Computed values

TiRh (space group P4/mmm), -2% biaxial strain in the (001) plane / r²SCAN+rVV10 / mean atomic volume 14 Å^3/atom [experimental value: unstrained TiRh (P4/mmm): volume = 14.60 Å³/atom (diffraction)]
MgPbSSe (space group R3m) / DFT (PBEsol) / elastic stiffness c13 46.39 GPa / elastic stiffness c33 104.0 GPa / elastic stiffness c44 41.68 GPa / isotropic Poisson ratio (VRH) 0.280 / speed of sound (longitudinal, polycrystalline) 4.143 km s⁻¹ / polycrystalline transverse sound velocity 2.292 km s⁻¹
Y$_{3}$SiC (space group Pm$\bar{3}$m) / PET-OMat-S (machine-learned potential) / speed of sound (longitudinal, polycrystalline) 6.079 km s⁻¹ / polycrystalline transverse sound velocity 3.760 km s⁻¹ / Debye temperature Θ$_{D}$ from the average sound velocity 440.3 K
Ag$_{3}$Cd$_{2}$PO$_{6}$ (space group C2/m) / DFT (r2SCAN) / mean atomic volume 13 Å^3/atom
BaRh$_{3}$Pb$_{2}$ (space group P6/mmm) / PET-OMAD-S (machine-learned potential) / lowest ω$_{opt}$(Γ) (< 0 if imaginary) -26.85 cm^-1
Ba$_{2}$CuO$_{2}$Cl$_{2}$ (space group I4/mmm) / MACE-MPA-0 (machine-learned potential) (remark: without LO-TO splitting) / maximum zone-center phonon frequency (no LO-TO splitting) 349 cm^-1
C$_{10}$H$_{16}$N$_{2}$Se$_{2}$ (space group P$\bar{1}$), at 1 GPa / HSE06+D3 / mean atomic volume 10 Å^3/atom
AlB$_{3}$As$_{4}$ (space group R3m), +1% uniaxial strain along [1-100] / MACE-MPA-0 (machine-learned potential) / mean atomic volume 16 Å^3/atom
Ru$_{3}$Ga$_{2}$B$_{2}$ (space group Cmmm) / r²SCAN+SOC / DOS within ~0.2 eV of E$_{F}$ 0.407 states/eV per atom
Sn$_{2}$Cd$_{2}$Se$_{3}$Te (space group C2/m) / WC / formation enthalpy -0.4 eV/atom
Nb$_{4}$Mn$_{4}$Ni$_{4}$Al$_{3}$Ga (space group P$\bar{4}$3m) / TM (remark: doubtful: the cell isn't fully relaxed) / mean atomic volume 13 Å^3/atom
SrLaF5 (space group P4/mmm) / DFT (PBEsol) / harmonic average of the effective mass of holes over crystal directions 2.393 m₀
La$_{5}$As$_{4}$Bi (space group I4/mmm), -3% uniaxial strain along [110] / DFT (r2SCAN) / DOS within ~0.2 eV of E$_{F}$ 0.058 states/eV per atom / strain energy E$_{s}$ 14.18 meV atom⁻¹ / axial stress under uniaxial loading (tensile positive) -5.129 GPa
ilmenite NiTiO3 (space group R-3) / PBEsol+DMFT / largest paramagnetic-state d-shell local moment at long times 1.855 Bohr magnetons / max. instantaneous d moment 1.898 Bohr magnetons
CaC$_{2}$ (space group P$\bar{1}$), started as P-1 (form 2) / DFT (PBEsol) / formation enthalpy 0.1 eV/atom [experimental value: CaC2 (C11, I4/mmm): formation enthalpy = -59.8 kJ/mol (298 K)]
AgNCO (space group Cmcm), at 2 GPa / r²SCAN+D3(BJ) / mean atomic volume 13 Å^3/atom